First-principles data

Hf3Fe2Ni [I4/mmm] (I4/mmm order with 56% unlike pairs) was studied in DFT (r2SCAN), where its D_calc equals 12.68 g/cm3, its mean nearest-neighbor separation equals 2.691 Å, its cell parameter a equals 4.417 Å and its lattice parameter c equals 18.96 Å.
lutetium fluoride (LuF3) [#194] was studied in SCAN, where its electron effective mass m* equals 0.45 mₑ.
Within DFT (r2SCAN), InS [Pnnm] (+3% shear strain between [010] and [001]) is found to have a mean nearest-neighbor separation of 2.526 Å, a shortest In–neighbor distance in the first coordination shell of 2.526 Å and a longest In–neighbour distance in the first coordination sphere of 2.802 Å.
Al2PAs [#31] (under uniaxial strain of +2.4% in the [010] direction) was studied in vdW-DF-cx, where its directionally averaged hole effective mass (harmonic mean) equals 0.385 mₑ.
potassium lithium indium arsenide (KLiInAs) [#160] was studied in RPA@r2SCAN, where its formation energy per atom equals -0.47 eV per atom.
GdSb2 [P4/nmm] was studied in DFT-PBEsol, where its magnetization M equals 0.00 μB per atom.
intermetallic Ag8Cu [#164] was studied in DFT (LDA), where its near-Fermi-level density of states (DOS, window half-width ≈ 0.2 eV) equals 0.273 states/eV per atom.
Within DFT-PBEsol, cubic perovskite BaSiO3 is found to have a static dielectric constant κ of 72.4. As measured, BaSiO3 (P212121) has a static permittivity of 11.1 (polycrystal, 92.4% dense, Hakki-Coleman resonator).